Simulation summary

Within LDA, monoclinic CoNi₂Ag₃ (space group Cm, no. 8) is found to have a density of states within about 0.2 eV of the Fermi level of 1.585 states/eV per atom, a spin polarisation near the Fermi level of -75.72 % and a largest spin moment on one atom of 1.663 μB.
Within TPSS, orthorhombic FeCoPdNi (space group Pmmm, no. 47) is found to have a density of states within about 0.2 eV of the Fermi level of 0.530 states/eV per atom, a mean Fermi velocity of 4.437 10⁵ m/s, a spin polarisation near the Fermi level of -43.71 % and a largest spin moment on one atom of 2.894 μB.
Within r²SCAN, Ti2NbVSi4 (space group Pmmm) (-1.5% biaxial strain in the (001) plane) is found to have a density of states within about 0.2 eV of the Fermi level of 0.551 states/eV per atom.
Within PBE, MoSiC2 (space group P63mc) (-1% biaxial strain in the (0001) plane) is found to have a density of states within about 0.2 eV of the Fermi level of 0.377 states/eV per atom, an energy relative to the unstrained cell of 3.544 meV/atom and a mean in-plane stress, positive in tension of -4.655 GPa.
Within PBE, hexagonal NbWCo₆ (space group P6̄m2, no. 187) is found to have a density of states within about 0.2 eV of the Fermi level of 0.950 states/eV per atom.
Within WC, VW (space group R-3m) is found to have a density of states within about 0.2 eV of the Fermi level of 1.115 states/eV per atom and a mean Fermi velocity of 4.497 10⁵ m/s.
trigonal ZrSi₃C₂Ge₂ (space group P3m1, no. 156) (under an applied pressure of 6 GPa) was studied in GFN1-xTB (tight binding), where its density of states within about 0.2 eV of the Fermi level equals 0.564 states/eV per atom.
Within PBE, tetragonal Fe₂CoNi₂ (space group I4mm, no. 107) is found to have a density of states within about 0.2 eV of the Fermi level of 1.431 states/eV per atom, a spin polarisation near the Fermi level of -8.39 % and a largest spin moment on one atom of 2.362 μB.
Within PBE, monoclinic Fe₇Co (space group C2/m, no. 12) (uniaxial strain ∥ [001]: +3%, transverse dimensions constant) is found to have a density of states within about 0.2 eV of the Fermi level of 0.740 states/eV per atom, a spin polarisation near the Fermi level of 15.34 %, a largest spin moment on one atom of 2.509 μB and a uniaxial stress, positive in tension of 7.587 GPa.
monoclinic PtNi₃GeSi₃ (space group Pm, no. 6) was studied in PBEsol, where its density of states within about 0.2 eV of the Fermi level equals 0.285 states/eV per atom.
Within PBEsol, PdNiAg2 (space group Pmmm) (-0.8% biaxial strain in the (010) plane) (remark: doubtful) is found to have a density of states within about 0.2 eV of the Fermi level of 0.948 states/eV per atom and a spin polarisation near the Fermi level of -53.88 %.
HfTiSi2 (space group Cmmm) was studied in PBE, where its density of states within about 0.2 eV of the Fermi level equals 0.537 states/eV per atom and its mean Fermi velocity equals 3.901 10⁵ m/s.
cubic triiron silicide (space group Fm3̄m, no. 225) (in the Fe₃Ga lattice) was studied in AM05, where its density of states within about 0.2 eV of the Fermi level equals 0.750 states/eV per atom, its mean Fermi velocity equals 2.755 10⁵ m/s, its spin polarisation near the Fermi level equals -24.71 % and its largest spin moment on one atom equals 2.560 μB. In experiments on unstrained Fe3Si (Fm-3m), the ordered moment is 1.2 μB (for Fe).
Within PBEsol, hexagonal hafnium nitride (space group P6₃/mmc, no. 194) (under a pressure of 5 GPa, starting symmetry P63/mmc) is found to have a density of states within about 0.2 eV of the Fermi level of 0.249 states/eV per atom.
Within r²SCAN, rhombohedral TaSiC₂ (space group R3m, no. 160) is found to have a density of states within about 0.2 eV of the Fermi level of 0.368 states/eV per atom and a mean Fermi velocity of 3.724 10⁵ m/s.
Within PBE+D3(BJ), hexagonal ordered Al₃Si₀.₅Ge₀.₅ (space group P6̄m2, no. 187) ([11̄00] axis strained uniaxially by -1.5%) (remark: doubtful: the k-mesh, or the interpolation on it, may be too coarse) is found to have a density of states within about 0.2 eV of the Fermi level of 0.459 states/eV per atom.
Ba2Fe2OS2F2 (space group I4/mmm) (-3.6% uniaxial strain along [001], other dimensions held) was studied in PBEsol (remark: doubtful: the average over energy may be far from the value at the Fermi level itself, and can even change the other way), where its density of states within about 0.2 eV of the Fermi level equals 0.495 states/eV per atom and its spin polarisation near the Fermi level equals -26.39 %.
Within PBEsol, HfGeN2 (space group P4/mmm) is found to have a density of states within about 0.2 eV of the Fermi level of 0.358 states/eV per atom and a mean Fermi velocity of 7.039 10⁵ m/s.
A 2D form of HfBiCl (ε_biax = +2% in plane) was studied in PW91, where its density of states within about 0.2 eV of the Fermi level equals 0.602 states/eV per atom and its mean in-plane stress, positive in tension equals 1.820 N/m.
Within r²SCAN, rhombohedral Au₄Li (space group R3̄m, no. 166) (biaxially strained by -1.5% in the (0001) plane, cell otherwise fixed) is found to have a density of states within about 0.2 eV of the Fermi level of 0.257 states/eV per atom.
L10 FePt (space group P4/mmm) (at 10 GPa) was studied in AM05, where its density of states within about 0.2 eV of the Fermi level equals 0.644 states/eV per atom, its mean Fermi velocity equals 4.977 10⁵ m/s, its spin polarisation near the Fermi level equals -27.93 % and its largest spin moment on one atom equals 2.755 μB. Experiment gives FePt (P4/mmm) an ordered moment of 2.8 μB (for Fe, by neutron diffraction, on a bulk sample).
Within r²SCAN, monoclinic Ta₂V₂CN₃ (space group C2/m, no. 12) (in the Ta₂Nb₂CN₃ lattice) is found to have a density of states within about 0.2 eV of the Fermi level of 0.467 states/eV per atom.
Within PBEsol, trigonal Ge₅C (space group P3m1, no. 156) is found to have a density of states within about 0.2 eV of the Fermi level of 0.103 states/eV per atom.
Within PBEsol, Hf2Li (space group I4/mmm) is found to have a density of states within about 0.2 eV of the Fermi level of 0.553 states/eV per atom, a mean Fermi velocity of 4.232 10⁵ m/s, a shear modulus (Hill average) of 30.40 GPa, a Young's modulus (Hill average) of 75.13 GPa, an elastic constant C11 of 149.0 GPa and an elastic constant C12 of 18.16 GPa.
orthorhombic ordered Ta₀.₅Nb₀.₅O₂ (space group Cmmm, no. 65) (under an applied pressure of 12 GPa) was studied in PBE, where its density of states within about 0.2 eV of the Fermi level equals 0.449 states/eV per atom.
A 2D form of VSSe was studied in MS2 (remark: doubtful), where its density of states within about 0.2 eV of the Fermi level equals 0.826 states/eV per atom.
Within WC, a 2D form of Cr₃S₄ is found to have a density of states within about 0.2 eV of the Fermi level of 0.576 states/eV per atom, a spin polarisation near the Fermi level of 53.26 % and a largest spin moment on one atom of 2.964 μB.
monoclinic FeCo₂Ni₃ (space group P2/m, no. 10) was studied in LDA, where its density of states within about 0.2 eV of the Fermi level equals 1.105 states/eV per atom, its spin polarisation near the Fermi level equals -60.01 % and its largest spin moment on one atom equals 2.387 μB.
rhombohedral Fe₂Co (space group R32, no. 155) (biaxially strained by -2.25% in the (0001) plane, cell otherwise fixed) was studied in SCAN, where its density of states within about 0.2 eV of the Fermi level equals 1.255 states/eV per atom.
body-centered cubic sodium was studied in LDA, where its density of states within about 0.2 eV of the Fermi level equals 0.439 states/eV per atom and its mean Fermi velocity equals 10.80 10⁵ m/s.
monoclinic Ni₃Sn₂Bi₂ (space group Cm, no. 8) (under an applied pressure of 9 GPa) was studied in PBEsol, where its density of states within about 0.2 eV of the Fermi level equals 0.396 states/eV per atom.
orthorhombic PdSn was studied in PBE+SOC, where its density of states within about 0.2 eV of the Fermi level equals 0.241 states/eV per atom.